Calculated properties

Crystal  Space group  Case  Functional  Remark  Result  measured
manganese tin tantalum oxide (MnSnTa2O8)  No. 12  +2.4% (100) biaxial strain  PW91  -  largest atomic spin magnetic moment 4.260 μB  -
lead hafnium ruthenium oxide (Pb2HfRuO6)  No. 87  +2.4% (110) biaxial strain, out-of-plane dimension fixed  GGA-PBEsol  -  density of states within about 0.2 eV of the Fermi energy 0.306 states/eV per atom; spin polarization around the Fermi energy -91.72 %; largest atomic spin magnetic moment 1.364 μB; mean in-plane stress σ_∥ (positive = tensile) 9.627 GPa  -
A-type Lu2O3  P-3m1  +1.5% biaxial strain in the (0001) plane, other dimensions held  PBE+D3  without LO-TO splitting  highest-frequency Γ mode without LO–TO splitting 500 cm^-1  unstrained Lu2O3 (Ia-3): highest zone-centre phonon 612 cm⁻¹ (Raman)
AlBP2  Pmma  -  rev-vdW-DF2  -  average volume per atom 19.3 Å3/atom  -
magnesium manganese gallium oxide (Mg2MnGaO5)  No. 46  -  PBE+U  -  magnetization M 0.00 μB/atom  -
LiAg3Cl4  P-43m  -  GGA-PBE  -  ν_H 0.425; polycrystalline longitudinal sound velocity 2.970 km/s; transverse sound velocity v_t of the polycrystalline aggregate 1.075 km/s; Debye temperature Θ_D from the average sound velocity 123.0 K  -
Hf3Sn3N8  R-3m  -  GGA-PBEsol  -  reciprocal of the direction-averaged inverse hole effective mass 0.899 mₑ  -
indium silver oxide (In3Ag5O4)  No. 8  -  PBEsol0  -  computed bandgap 0.24 eV  -
rutile-type cobaltous fluoride  -  cell parameters taken from MnF2  SevenNet-l3i5 (machine-learned potential)  -  G_Hill 19.88 GPa; modulus of elasticity (Hill average) 50.62 GPa; ν_H 0.274; polycrystalline longitudinal sound velocity 4.048 km/s; transverse sound velocity v_t of the polycrystalline aggregate 2.260 km/s; Debye temperature Θ_D from the average sound velocity 312.4 K  unstrained CoF2 (rutile, P42/mnm): shear modulus 37.71 GPa (298 K, Hill average from single-crystal elastic constants, ultrasonic pulse), Poisson's ratio 0.347 (298 K, Hill average from single-crystal elastic constants, ultrasonic pulse), longitudinal speed of sound 5.438 km/s (298 K, isotropic Hill average from single-crystal elastic constants, resonance), transverse speed of sound 2.866 km/s (298 K, isotropic Hill average from single-crystal elastic constants, ultrasonic pulse), Debye temperature 422.5 K (298 K, from elastic constants, from Hill average sound velocities at room temperature, ultrasonic pulse)
Cu2AgIn intermetallic  No. 216  cell parameters taken from Li2AgIn  r²SCAN  -  density of states within about 0.2 eV of the Fermi energy 0.278 states/eV per atom; Fermi velocity averaged over the Fermi surface 12.85 10⁵ m/s  -
hafnium zirconium carbide (Hf2Zr3C5)  No. 166  uniaxially strained by -1.5% along [1-100]  GGA-PBEsol  -  average volume per atom 12.4 Å3/atom  -
Ni3Sn2Bi2 intermetallic  No. 8  -  MACE-MPA-0 (machine-learned potential)  -  softest optical mode frequency at q = 0 (negative if unstable) 70.74 cm^-1  -
TaReS2Se2  No. 156  -  SevenNet-l3i5 (machine-learned potential)  doubtful: it includes the strain energy of another functional's geometry  E_form -0.53 eV/atom  -
rutile germanium(IV) oxide  No. 136  -1% (001) biaxial strain  HSE06@PBE  -  computed direct gap E_g,dir 3.435 eV  unstrained GeO2 (rutile, P42/mnm): band gap 4.68 eV
C54 titanium digermanide  No. 70  -  PET-OMAD-S (machine-learned potential)  -  E_form -0.53 eV/atom  -
wurtzite MgO  P63mc  -  rigid-ion Morse (force field)  -  elastic stiffness coefficient c44 40.75 GPa; ν_H 0.387; polycrystalline longitudinal sound velocity 7.415 km/s; transverse sound velocity v_t of the polycrystalline aggregate 3.179 km/s; Debye temperature Θ_D from the average sound velocity 466.4 K  MgO (periclase, Fm-3m): transverse speed of sound 6.041 km/s (single crystal, 298 K, isotropic average from single-crystal data), Debye temperature 946 K (single crystal); MgO (rock salt, Fm-3m): Poisson's ratio 0.18 (293 K), longitudinal speed of sound 9.709 km/s (293 K, Hill average of single-crystal constants, resonance)
palladium nickel germanide (Pd5NiGe3)  No. 38  -  r²SCAN  -  average volume per atom 14.6 Å3/atom  -
AuI (aurous iodide)  No. 186  -  DFT-LDA  -  average volume per atom 31.9 Å3/atom  AuI (P42/ncm): volume 32.48 Å³/atom (diffraction)
Pb3SiS8  No. 166  -0.8% (0001) biaxial strain  PET-MAD-S 1.6 (machine-learned potential)  -  average volume per atom 24.3 Å3/atom  -
barium calcium tungsten oxide (BaCaW2O8)  No. 82  -0.5% (001) biaxial strain  DFT-LDA  -  average volume per atom 14.1 Å3/atom  -
aluminum indium gallium arsenide (AlInGa2As4)  No. 115  uniaxially strained by -2.25% along [110]  GGA-PBEsol  -  mean transverse strain ε_trans 0.775 %  -
cerium zirconium oxide (Ce3ZrO8)  No. 12  +1.5% (100) biaxial strain, out-of-plane dimension fixed  GGA-PBEsol  -  E(ε) − E(0) 7.534 meV per atom; mean in-plane stress σ_∥ (positive = tensile) 6.176 GPa  -
B2 AuMg  -  uniaxially strained by +1.2% along [001]  GGA-PBE  -  average volume per atom 18.1 Å3/atom  unstrained AuMg (Pm-3m): volume 17.31 Å³/atom (diffraction)
FeNbAs2Cl2  No. 187  +1% (0001) biaxial strain  PBE+D3(BJ)  -  strain perpendicular to the (0001) plane -1.516 %  -
Cu4SiCO6  No. 5  at a pressure of 4 GPa  GGA-PBE  -  average volume per atom 13.7 Å3/atom  -
barium strontium hafnium oxide (BaSrHf2O6)  No. 38  -  MACE-MPA-0 (machine-learned potential)  -  average volume per atom 14.5 Å3/atom  -
CdPbSbCl  No. 156  -  DFT-LDA  doubtful: it includes the strain energy of another functional's geometry  E_form -0.09 eV/atom  -
Cs2TlBiBr6  Fm-3m  -0.75% biaxial strain in the (001) plane  HSE06@PBE  -  computed bandgap 2.15 eV  -
PbSb2O6  P-31m  +1.5% biaxial strain in the (11-20) plane  GGA-PBE  -  average volume per atom 15.4 Å3/atom  unstrained PbSb2O6 (P-31m): volume 14.54 Å³/atom (diffraction)
tungsten molybdenum sulfide (WMo3S8)  No. 187  -  rev-vdW-DF2  -  average volume per atom 17.9 Å3/atom  -
Mg2SnPBr3  No. 123  -  DFT-LDA  -  average volume per atom 24.3 Å3/atom  -
ZrSi2O6  No. 5  uniaxially strained by -2% along [100]  GGA-PBE  -  electron band mass 0.60 mₑ  -